First-principles data

1. CO2 (Pa-3): rVV10 (remark: without LO-TO splitting) ω_max(Γ) 2298 cm⁻¹ [expt.: CO2 (alpha-CO2 (cubic), Pa-3): highest zone-centre phonon = 2344 cm⁻¹ (film, 65 K, infrared transmission spectroscopy)]
2. rock-salt NaCl (Fm-3m), +0.8% biaxial strain in the (110) plane: DFT (r2SCAN) mass density 2.203 g/cc, average nearest-neighbor distance 2.797 Å, shortest bond length from Cl to its first coordination sphere 2.797 Å, distance from Cl to its farthest first-shell neighbor 2.815 Å, perpendicular strain ε⊥ along the (110) normal -0.517 % [expt.: unstrained NaCl (halite, Fm-3m): density = 2150 kg/m³]
3. tetragonal Cs2KOBr (P4/mmm), same cell size and shape as Cs2KOI: MN12-SX (remark: doubtful: the run may have ended in a false, metastable or unconverged electronic or spin state) theoretical Eg (direct) 0.730 eV
4. orthorhombic Nb2Pd3Pt3 (C222): DFT (r2SCAN) formation enthalpy -0.60 eV atom⁻¹
5. orthorhombic HfSi2GeO8 (Cmm2), at a pressure of 4.5 GPa: optB88-vdW theoretical energy gap 2.58 eV
6. tetragonal LaAg4Ga2 (I4/mmm): PET-OMat-S (machine-learned potential) lowest optical phonon frequency at Γ (imaginary shown as negative) 18.73 cm⁻¹
7. orthorhombic FeRhCo4 (Amm2): MACE-MPA-0 (machine-learned potential) lowest optical phonon frequency at Γ (imaginary shown as negative) 129.3 cm⁻¹
8. tetragonal AgCu2I4 (P-42m), (001) in-plane biaxial strain of -2.4%: GFN1-xTB (tight binding) (remark: doubtful: the average over energy may be far from the value at the Fermi level itself, and can even change the other way) DOS within ~0.2 eV of EF 1.114 states/eV per atom
9. hexagonal Ta2WN3 (P-62c): DFT (r2SCAN) theoretical energy gap 0.00 eV
10. rhombohedral CuAlTe2 (R-3m): DFT (PBEsol) bulk resistivity × MFP, directional mean 13.40 10⁻¹⁶ Ω m², ρλ figure of merit for basal-plane transport 13.65 10⁻¹⁶ Ω m², c-axis resistivity–mean free path product 12.92 10⁻¹⁶ Ω m², νH 0.313, polycrystalline P-wave velocity 4.188 km/s, polycrystalline transverse sound velocity 2.184 km/s
11. rammelsbergite (NiAs2) (Pnnm): DFT (PBEsol) Debye temperature (elastic) 376.6 K
12. tetragonal Cd2AsI (I-42d): hybrid DFT (HSE06) theoretical Eg (direct) 1.465 eV